Simulation summary

MgTe [Fm-3m] was studied in BLYP+D3(BJ), where its volume equals 25 Å³ per atom. Measurements on MgTe (P63mc) find a volume of 32.42 Å³/atom (diffraction).
GaAlO3 [R3c] (-1% biaxial strain in the (0001) plane) was studied in DFT-PBE, where its hole mass (harmonic mean over directions) equals 1.469 m_e and its energy relative to the unstrained cell equals 3.182 meV/atom.
Within RPBE, tetragonal Al8Fe4Y [I4/mmm] is found to have a density of states within about 0.4 eV of the Fermi level of 0.552 states/eV per atom, a spin polarisation near the Fermi level of -31.47 % and a largest spin moment on one atom of 1.475 μB.
Within WC, tetragonal TiO2 [P42/nmc] is found to have a theoretical smallest direct gap of 2.435 eV. In experiments on TiO2 (anatase, I41/amd), the smallest direct gap is 3.5 eV.
Within LAK, rock-salt ScP [Fm-3m] is found to have a volume of 19 Å³ per atom. As measured, ScP (Fm-3m) has a volume of 18.74 Å³/atom (diffraction).
rhombohedral AlGa2InO6 [R3] (-2.25% uniaxial deformation along [1-100]) was studied in DFT (r2SCAN), where its theoretical band gap equals 3.7 eV.
Within r²SCAN+D3(BJ)-ATM, trigonal Te is found to have a volume of 35 Å³ per atom. In experiments on Te (P3221), the volume is 33.99 Å³/atom (diffraction).
Within DFT-PBEsol, trigonal SnPdNiAu [P3m1] (under biaxial strain of +2.4% in the (11-20) plane) is found to have a density of states within about 0.2 eV of the Fermi level of 0.503 states/eV per atom, a mean Fermi velocity of 4.712 10⁵ m/s, an energy relative to the unstrained cell of 4.207 meV/atom and a mean in-plane stress, positive in tension of 1.548 GPa.
monoclinic W3GeSi5 [Cm] was studied in optB88-vdW (remark: doubtful: it includes the strain energy of another functional's geometry), where its formation energy equals -0.1 eV per atom.
monoclinic Pt3Ta5Si8 [Pm] was studied in PET-OMAD-S (machine-learned potential), where its shear modulus (Hill average) equals 57.21 GPa, its Young's modulus (Hill average) equals 155.4 GPa, its Poisson's ratio (Hill average) equals 0.358, its longitudinal speed of sound in a polycrystal equals 4.660 km/s, its transverse speed of sound in a polycrystal equals 2.191 km/s and its elastic Debye temperature equals 298.2 K.
Within DFT-PBE, monoclinic TiVTe4 [P2/m] is found to have a density of states within about 0.2 eV of the Fermi level of 0.569 states/eV per atom, a spin polarisation near the Fermi level of 56.47 % and a largest spin moment on one atom of 1.954 μB.
tetragonal Ni7Pd2Fe2Mn [P4mm] (under biaxial strain of +1% in the (001) plane) was studied in DFT-PBEsol, where its net magnetic moment equals 1.2 μB per atom.
Within DFT (r2SCAN), hexagonal GaScO3 [P63/mmc] is found to have a volume of 11 Å³ per atom.
Within DFT-PBEsol, orthorhombic Sc5Y2N7 [Immm] ([010]–[001] shear strain: +4.5%) is found to have a density of states within about 0.4 eV of the Fermi level of 0.044 states/eV per atom, an energy relative to the unstrained cell of 11.19 meV/atom and a shear stress of 6.570 GPa.
Within DFT-PBE, CsO3Cl [Pmn21] (+3% biaxial strain in the (100) plane) is found to have a mean electron effective mass of 1.71 electron masses.
tetrataenite (FeNi) (relaxed from Cmmm) was studied in DFT-PBEsol, where its theoretical band gap equals 0.0 eV.
Within DFT-PBE, rhombohedral Zn2STe [R3m] (+2.25% strain along the [0001] axis, no transverse cell relaxation) is found to have a lowest optical phonon at the zone centre (negative if imaginary) of 55.41 cm⁻¹.
cubic VO2 [Fm-3m] was studied in PET-OMat-S (machine-learned potential), where its volume equals 9 Å³ per atom. As measured, VO2 (P21/c) has a volume of 9.79 Å³/atom (diffraction).
Within rSCAN, IrCo [R-3m] is found to have a density of states within about 0.4 eV of the Fermi level of 1.108 states/eV per atom and a largest spin moment on one atom of 1.875 μB.
Within DFT-PBE, PdNi3Si4 [Pm] (+2.4% uniaxial strain along [001]) is found to have a density of states within about 0.2 eV of the Fermi level of 0.290 states/eV per atom.
Within DFT-PBEsol, orthorhombic WTiO5 [Pmc21] is found to have a mean electron effective mass of 0.94 electron masses.
L12 Au3Ni (+3% strain along the [110] axis, no transverse cell relaxation) was studied in RPBE (remark: doubtful), where its density of states within about 0.2 eV of the Fermi level equals 0.659 states/eV per atom and its mean Fermi velocity equals 4.658 10⁵ m/s.
cubic PbHfLaKO6 [F-43m] was studied in MACE-MPA-0 (machine-learned potential), where its volume equals 15 Å³ per atom.
A sheet of Bi2Te2Se was studied in DFT-PBEsol, where its electron affinity equals 4.6 eV.
Within DFT-PBE, monoclinic AlBN2 [Cm] (+1% (001) biaxial strain, out-of-plane dimension fixed) is found to have a mean electron effective mass of 0.76 electron masses.
Within DFT (r2SCAN), triclinic Cr8RbO16 [P-1] is found to have a theoretical gap between filled and empty bands at the mesh's k-points, which can be wider than the band gap (0 if under 0.1 eV) of 0.00 eV.
AgTe2Se [I4/mmm] (-4.5% uniaxial strain along [001], other dimensions held) was studied in DFT (r2SCAN), where its mean distance to the nearest neighbour equals 2.905 Å, its shortest distance from Te to its first shell of neighbours equals 2.905 Å and its longest distance from Te to its first shell of neighbours equals 2.931 Å.
Within DFT-PBEsol, orthorhombic Al2CoLa [Cmmm] (under biaxial strain of +3% in the (001) plane) is found to have a theoretical band gap of 0.0 eV.
Within DFT-PBEsol, rhombohedral AlBi2TiO6 [R3] ([11-20]–[0001] shear strain: +2.25%) is found to have a mean distance to the nearest neighbour of 2.002 Å, a shortest distance from Bi to its first shell of neighbours of 2.344 Å and a longest distance from Bi to its first shell of neighbours of 2.512 Å.
Within SevenNet-l3i5+D3(BJ) (machine-learned potential), tetragonal NbTaNa2O6 [P4mm] is found to have a lowest optical phonon at the zone centre (negative if imaginary) of -76.69 cm⁻¹.
Within SevenNet-0 (machine-learned potential), R8 Si [R-3] (under biaxial strain of +0.5% in the (0001) plane) (remark: without LO-TO splitting) is found to have a highest zone-center phonon frequency of 331 cm⁻¹. Measurements on unstrained Si (Fd-3m) find a highest zone-centre phonon of 523 cm⁻¹ (298 K, Raman scattering).
Within DFT-PBEsol, Ta2NbC3 [Immm] (-3.6% uniaxial strain along [100]) is found to have a lattice constant a of 3.030 Å, a lattice constant b of 4.464 Å, a lattice constant c of 9.570 Å, a density of 12.59 g/cm³, a mean distance to the nearest neighbour of 2.196 Å and a shortest distance from Ta to its first shell of neighbours of 2.191 Å.